Computed values

Crystal & Symmetry & System & Method & Result & experiment \\
\hline
tetragonal zinc aluminum selenide (ZnAl₂Se₄) & #111 & - & DD-r²SCANH & computed smallest direct gap 3.548 eV & ZnAl2Se4 (I-4): band gap 3.52 eV (13 K, optical energy gap) \\
orthorhombic potassium aurate (KAuO₂) & #63 & +1.5% biaxial strain in the (001) plane, other dimensions held & PBEsol & computed smallest direct gap 1.966 eV & - \\
PdCaF6 & R-3 & - & DD-RSH-CAM & computed smallest direct gap 8.472 eV & - \\
tetragonal CaAcGaO₄ & #107 & on the lattice of SrAcGaO4 & HISS+SOC & computed smallest direct gap 5.704 eV & - \\
trigonal Cd₃Zn₃SeTe₅ & #156 & +1% uniaxial strain along [0001] & HSE06 & computed smallest direct gap 1.139 eV; energy relative to the unstrained cell 0.684 meV/atom; uniaxial stress, positive in tension 0.708 GPa & - \\
trigonal Ti₃S₂Se₄ & #156 & on the lattice of Zr3S2Se4 & HSE06+D3(BJ) & computed smallest direct gap 0.835 eV & - \\
tetragonal RbMg₄SbBi₂ & #123 & on the lattice of CsMg4SbBi2 & HSE06 & computed smallest direct gap 1.396 eV & - \\
ZrSiC2 & P3m1 & +2.4% biaxial strain in the (0001) plane, other dimensions held & AM05 & computed smallest direct gap 1.011 eV & - \\